Computed values

Within r²SCAN+rVV10, the cesium bismuth hafnium sulfide CsBiHf2S6 (#62) is found to have a mean atomic volume of 25.9 Å³ per atom.

Within r²SCAN+rVV10, the lutetium cadmium selenide Lu2CdSe4 (#227) is found to have a magnetic moment of 0.00 Bohr magnetons per atom.

Within r²SCAN, the Ti-Rh-Ga compound Ti7Rh10Ga3 (#12) is found to have a ΔH_f of -0.88 eV/atom.

Within HSE06's gap, shifted by Allen-Heine-Cardona theory (r²SCAN) and a learned potential's expansion (of a structure that only it relaxed), monticellite (CaMgSiO4) (#62) is found to have a band gap at 300 K using r2SCAN phonons of 5.67 eV.

Within G0W0 with spin-orbit coupling, the rubidium tin telluride Rb2SnTe5 (#140) is found to have a calculated VBM–CBM gap of 1.14 eV.

The (101) surface plane of Zr-Ir compound ZrIr (#62) was studied in PBEsol, where its E_surf equals 2.03 J/m^2.

RbKVSeO5F (#14) was studied in r²SCAN, where its shear elastic modulus equals 7 GPa and its elastic modulus equals 18 GPa.

Ho2O3 (C2/m) was studied in r²SCAN (remark: 4f levels left out), where its calculated VBM–CBM gap equals 4.63 eV. Experiment gives Ho2O3 (Ia-3) a band gap of 5.3 eV.

Ag2Cd7S8 (P-4m2) was studied in r²SCAN+rVV10, where its mass per unit volume equals 5.11 g/cm3 and its crystal binding energy relative to isolated atoms equals 3.00 eV/atom.

Within r²SCAN, the (10-1) surface plane of TiNb2Co2NiSi3 (#14) (treated as non-magnetic) is found to have a vacuum work function of 4.50 eV.

Within HSE06, the barium tantalum arsenide Ba2TaAs3 (#62) is found to have a calculated VBM–CBM gap of 1.30 eV.

Cs2AgVS4 (Fddd) was studied in r²SCAN+rVV10, where its mean atomic volume equals 29.8 Å³ per atom. As measured, it has a volume of 30.87 Å³/atom (diffraction).

Within r²SCAN+rVV10, the lanthanum platinum iodide La6PtI10 (#2) is found to have a mean atomic volume of 42.0 Å³ per atom.

Within r²SCAN, Sc4Se3SCl4 (#35) is found to have an electronic dielectric permittivity ε_el (r2SCAN meta-GGA) of 5.37.

the silver copper platinum oxide AgCu2PtO4 (#58) was studied in r²SCAN, where its mean atomic volume equals 12.2 Å³ per atom.

Within r²SCAN+rVV10, CuBTe2 (I-42d) is found to have a shear elastic modulus of 47 GPa and an elastic modulus of 118 GPa.

the barium cobalt arsenide BaCo10As6 (#62) was studied in r²SCAN, where its magnetic moment equals 0.00 Bohr magnetons per atom.

La10Mg5Ga2Ge3O29 (P1) was studied in r²SCANh, where its ΔH_f equals -3.13 eV/atom.

The (101) surface of NaMg2AlTe4 (I-42m) (against: water) was studied in r²SCAN+rVV10 (remark: about 0.3 eV more on a face of like energy), where its semilocal IP equals 5.77 eV and its χ (semilocal DFT) equals 2.91 eV.

Within r²SCAN, the scandium titanium tungsten carbide ScTi2W4C7 (#166) is found to have a calculated VBM–CBM gap of 0.00 eV.

The (01-18) surface plane of LaZr3C2N2 (#166) was studied in r²SCAN, where its E_surf equals 1.27 J/m^2.

SrCa3Mn8O16 (P21/m) was studied in a search for hops corrected in HSE06 (with a learned potential, which alone relaxed some or all structures), where its V_Ca hopping barrier E_mig for the easiest percolating pathway at the HSE06 level equals 1.74 eV.

full-Heusler Fe2NbAl was studied in r²SCAN, where its mean atomic volume equals 12.7 Å³ per atom.

Within r²SCAN+rVV10, AgGaTe2 (Pna21) is found to have a mass per unit volume of 5.95 g/cm3, an energy relative to competing phases of -21 meV atom⁻¹ and a crystal binding energy relative to isolated atoms of 3.10 eV/atom. As measured, AgGaTe2 (I-42d) has a cohesive energy of 2.81 eV per atom (heat of atomization). As measured, AgGaTe2 (chalcopyrite, I-42d) has a density of 5.96 g/cm³.

Within r²SCAN, the calcium cobalt silicide CaCoSi (#62) is found to have a bulk elastic modulus of 73 GPa.

Within r²SCAN+rVV10, the Sr-Zn compound SrZn11 (#141) is found to have a bulk elastic modulus of 86 GPa.

CaMg26O27 (Fm-3m) was studied in r²SCAN+rVV10, where its bulk elastic modulus equals 167 GPa.

Within r²SCAN, the manganese titanium nitride MnTi2N3 (#8) is found to have a mass per unit volume of 5.29 g/cm3, an energy relative to competing phases of 56 meV atom⁻¹, a crystal binding energy relative to isolated atoms of 5.94 eV/atom and a D(E_F) of 0.39 per eV per atom.

Sm9Si2As8 (R-3m) (face: (0 0 1), element: Si) was studied in r²SCAN, where its surface energy of the most stable (001) termination equals 1.27 J/m^2, its (001) work function for the energetically most favorable termination equals 4.88 eV and its proportion of silicon on the (001) face viewed from above equals 84 %.

Within HSE06, Nb6Si2O11 (#12) is found to have a calculated VBM–CBM gap of 0.08 eV.

CaHf2N3 (C2/m) was studied in r²SCAN, where its ΔH_f equals -1.84 eV/atom.

Within HSE06, BaSrTa2O4N2 (Cmc21) is found to have a calculated VBM–CBM gap of 1.77 eV. In experiments on BaSrTa2O4N2 (alloy, Pm-3m), the band gap is 1.95 eV (diffuse reflectance).